DFT results

- SnGeBi4Te8 (space group C2/m), sheet, 1 layer: r2SCAN+rVV10 ionization potential (IP) 5.1 eV
- (11$\bar{2}$0) ordered PbS$_{0.5}$Se$_{0.5}$ surface (space group P3m1, trigonal), 4.2 Å film: LDA ionization potential (IP) 5.0 eV
- ordered MoSe$_{1.25}$S$_{0.75}$ (space group Cm, monoclinic), nanosheet, 2 layers: HSE06@PBE (remark: doubtful) ionization potential (IP) 5.2 eV
- tin disulfide (SnS$_{2}$) (space group I$\bar{4}$2d, tetragonal), (110) facet, 6.1 Å film: PBE ionization potential (IP) 6.5 eV; vs measured: SnS2 (P-3m1): ionisation energy = 6.54 eV
- (110) CsTlClI surface (space group P4mm, tetragonal), 10.2 Å film: r2SCAN ionization potential (IP) 5.1 eV
- (11$\bar{2}$0) ordered ZnS$_{0.5}$Se$_{0.5}$ surface (space group R3m, rhombohedral), 7.8 Å film: RPBE ionization potential (IP) 5.8 eV
- (11$\bar{2}$0) ordered Mg$_{0.75}$Hg$_{0.25}$S$_{0.25}$Te$_{0.75}$ surface (space group P3m1, trigonal), 8.9 Å film: PBEsol ionization potential (IP) 5.5 eV
- MgHgS2 (space group R3m), (11-20) surface, 6.2 Å film: revPBE ionization potential (IP) 5.8 eV
- (110) zinc blende boron phosphide surface (space group F$\bar{4}$3m, cubic), 9.6 Å film: HSE06 ionization potential (IP) 6.1 eV
- YSc2InN4 (space group I4/mmm), (100) surface, 9.3 Å film: RPBE ionization potential (IP) 3.3 eV
- (0001) Na3As-type sodium antimonide surface, 4.8 Å film: r2SCAN ionization potential (IP) 2.8 eV; vs measured: Na3Sb (P63/mmc): ionisation energy = 3.1 eV (film, effective photoemission threshold of photocathode)
- Sc2GeHfO7 (space group Cm), (010) surface, 4.4 Å film: HSEsol ionization potential (IP) 6.9 eV
- (100) SnSi$_{5}$ surface (space group I$\bar{4}$m2, tetragonal), 5.9 Å film, hydrogen-capped: LDA ionization potential (IP) 4.6 eV
- Bi$_{2}$GaSbS$_{6}$, nanosheet: HSEsol (remark: doubtful) ionization potential (IP) 6.3 eV
- (010) Ge$_{2}$SiN$_{4}$ surface (space group P2$_{1}$/m, monoclinic), 6.1 Å film: PBE ionization potential (IP) 6.2 eV
- (0001) β-tin nitride surface, 6.9 Å film: PBEsol ionization potential (IP) 5.3 eV; vs measured: Sn3N4 (Fd-3m): ionisation energy = 5.9 eV (film)
- ordered W$_{0.5}$Mo$_{0.5}$Se$_{2}$ (space group Pmma, orthorhombic), nanosheet, 3 layers: LDA ionization potential (IP) 5.2 eV
- Pt$_{3}$S$_{2}$Se$_{4}$ (space group C2/m, monoclinic), nanosheet, 2 layers: PBE0 ionization potential (IP) 5.7 eV
- (11$\bar{2}$0) SnGe$_{2}$SSe$_{2}$ surface (space group P3m1, trigonal), 5.9 Å film: HSE03 ionization potential (IP) 4.6 eV
- (010) In$_{2}$GaP$_{2}$As surface (space group Imm2, orthorhombic), 6.1 Å film: LDA ionization potential (IP) 5.1 eV
- Ge$_{2}$SiH, nanosheet, with Cl for the outermost H: HSE06 ionization potential (IP) 6.3 eV
- (010) Li$_{2}$ScBiS$_{4}$ surface (space group C2/m, monoclinic), 7.6 Å film: PBEsol ionization potential (IP) 5.5 eV
- (001) rock salt lead telluride surface (space group Fm$\bar{3}$m, cubic), 16.1 Å film: LDA ionization potential (IP) 4.8 eV; vs measured: PbTe (Fm-3m): ionisation energy = 5 eV (photoemission threshold)
- mercuric sulfate (HgSO$_{4}$) (space group Pmn2$_{1}$, orthorhombic), (100) facet, 13.1 Å film: LDA ionization potential (IP) 7.8 eV
- cristobalite-like GeSe2 (space group I-42d), (110) surface, 10.2 Å film: PBE ionization potential (IP) 5.7 eV
- (11$\bar{2}$0) KTlBr$_{2}$ surface (space group P$\bar{3}$m1, trigonal), 4.5 Å film: PBE ionization potential (IP) 5.4 eV
- (11$\bar{2}$0) 2H-copper aluminum oxide surface, 7.1 Å film: WC ionization potential (IP) 4.9 eV
- Sn$_{2}$BiSb$_{3}$Te$_{8}$ (space group Pm, monoclinic), nanosheet, 1 layer: r2SCAN+rVV10 ionization potential (IP) 5.0 eV
- molybdenum trioxide (MoO$_{3}$), nanosheet: HSE06@PBE ionization potential (IP) 9.6 eV
- (110) PbSn$_{4}$Se$_{5}$ surface (space group I4/mmm, tetragonal), 6.0 Å film: PBE ionization potential (IP) 4.0 eV
- InGaS3 (space group C2/m), (001) surface, 7.0 Å film: HSE06@PBE (remark: doubtful: a label or description may not fit the structure that was computed) ionization potential (IP) 6.4 eV
- (110) zinc blende cadmium selenide surface (space group F$\bar{4}$3m, cubic), 8.7 Å film: r2SCAN ionization potential (IP) 6.0 eV; vs measured: CdSe (phase not stated): ionisation energy = 6.62 eV (single crystal, (110) face, 1x1 surface)